Computed values

| Compound | Space group | Case | Method | Remark | E_vac − E_CBM [eV] | expt. |
|---|---|---|---|---|---|---|
| ordered ZnS0.5Se0.5(11-20) surface | R3m, No. 160 | d_slab = 7.8 Å | HSE06@PBE | - | 3.33 | - |
| α-GeS | - | 2D sheet, 3L | LDA | - | 3.97 | GeS (Pnma): electron affinity 4.11 eV (photoemission ionisation energy minus band gap) |
| AuBr | - | 2D sheet | HSE06 | - | 2.86 | - |
| Ge7C | P3m1 | (11-20) surface, 3.8 Å film | PBEsol | - | 4.37 | - |
| zinc-blende BP | F-43m | (110) surface, 11.3 Å film | r2SCAN+rVV10 | - | 5.30 | - |
| PbBr2 | Pnma, No. 62 | 2D sheet, 2L | rev-vdW-DF2 | - | 4.48 | - |
| Sb2SeSTe | P2/m | sheet, 3 layers | PBE+D3(BJ) | - | 4.74 | - |
| Pb2SnSe3 | P-3m1 | (11-20) surface, 8.6 Å film | r2SCAN | - | 3.47 | - |
| β-GaAlO3 | C2/m | (100) surface, 11.8 Å film | PBE | - | 3.84 | - |
| In3PAs2 | P3m1 | (11-20) surface, 8.6 Å film | HSE06 | - | 3.86 | - |
| Al2GaP2As | Imm2 | (010) surface, 17.6 Å film | PBE | - | 4.40 | - |
| MgSiP2(010) surface | Pna2_1, No. 33 | d_slab = 4.0 Å | PBEsol | - | 4.28 | - |
| SnTe2(001) surface | Pa-3, No. 205 | d_slab = 7.5 Å | PBEsol | - | 3.79 | - |
| ordered Sc0.5In0.5N(001) surface | I4_1/amd, No. 141 | d_slab = 6.8 Å | LAK | - | 3.34 | - |
| tetradymite-type Sb2SeTe2 | - | 2D sheet, 3L | rSCAN | - | 4.38 | - |
| LuN(001) surface | Fm-3m, No. 225 | d_slab = 14.1 Å | PBEsol | - | 3.33 | - |
| HfO2 | - | (100)-cut slab, around 10 Å in thickness | AM05 | doubtful | 4.35 | - |
| theta-Al2O3 | C2/m | (100) surface, 17.4 Å film | LDA | - | 2.50 | Al2O3 (phase not stated): electron affinity 1 eV |
| TaYO4(100) surface | I-4m2, No. 119 | d_slab = 6.0 Å | PBE | - | 3.88 | - |
| ZnS2(001) surface | Pa-3, No. 205 | d_slab = 12.0 Å | PBE | - | 3.78 | - |
| AgInTe2(100) surface | P-42_1m, No. 113 | d_slab = 7.3 Å | r2SCAN | - | 4.32 | - |
| Cu2O | Pn-3m | (111) surface, 9.8 Å film | r2SCAN | - | 4.12 | Cu2O (Pn-3m): electron affinity 3.1 eV (approximate value) |
| half-Heusler SnNiTi(110) surface | - | d_slab = 4.1 Å | PBE | - | 3.96 | - |
| Si2N2O(010) surface | Cmc2_1, No. 36 | d_slab = 11.0 Å | LDA | - | 3.61 | - |